- HgZn2SeTe2 (P3m1), +3% biaxial strain in the (10-10) plane: r²SCAN volume 29.8 Å³ per atom
- PbSiO₃ (Pm3̄m, #221), (111)-plane biaxial strain: +1.6%: PET-OMat-S (machine-learned potential) volume 10.8 Å³ per atom [observed: unstrained PbSiO3 (P2/c): volume 14.79 Å³/atom (diffraction)]
- B1 TaC: r²SCAN volume 11.1 Å³ per atom [observed: volume 11.04 Å³/atom (diffraction)]
- bcc Fe (Im-3m): LDA volume 10.5 Å³ per atom [observed: volume 11.73 Å³/atom (diffraction)]
- Sn₂GePb (P4̄m2, #115): PBE volume 34.8 Å³ per atom
- BPO₄ (P3₁21, #152), 15 GPa: PBEsol volume 8.5 Å³ per atom [observed: BPO4 (P3121) at ambient pressure: volume 9.48 Å³/atom (diffraction)]
- Pt₃LaB (P6/mmm, #191), (0001)-plane biaxial strain: -0.8%: MACE-MPA-0 (machine-learned potential) volume 17.1 Å³ per atom
- In₃PAsSb (Cm, #8), uniaxial strain ε = +1.5% along [100]: PBEsol volume 29.2 Å³ per atom
- FeAlO₃ (R3c, #161): MACE-MPA-0 (machine-learned potential) (remark: not the ground state) volume 9.7 Å³ per atom [observed: FeAlO3 (Pna21): volume 9.82 Å³/atom (30 K, diffraction)]
- Hg₃Ba₂As₂O₂ (I4/mmm, #139): PBEsol volume 21.4 Å³ per atom
- SbPt₇ (Fm3̄m, #225): MACE-MPA-0 (machine-learned potential) volume 16.3 Å³ per atom
- ZnBa₂N₂ (I4/mmm, #139), (100)-plane biaxial strain: -2%: MACE-MPA-0 (machine-learned potential) volume 22.4 Å³ per atom [observed: unstrained ZnBa2N2 (I4/mmm): volume 22.51 Å³/atom (diffraction)]
- ordered Cd₀.₅Zn₀.₅Se₀.₅Te₀.₅ (Pmm2, #25): Stillinger-Weber (force field) volume 28.0 Å³ per atom
- HgPb₃Te₄ (R3m, #160): MACE-MPA-0 (machine-learned potential) volume 44.8 Å³ per atom
- MoWAl (I4mm): PBEsol volume 15.3 Å³ per atom
- Cs2CuF6 (Fm-3m), -2% uniaxial strain along [111]: PBE volume 20.9 Å³ per atom [observed: unstrained Cs2CuF6 (Fm-3m): volume 19.41 Å³/atom (diffraction)]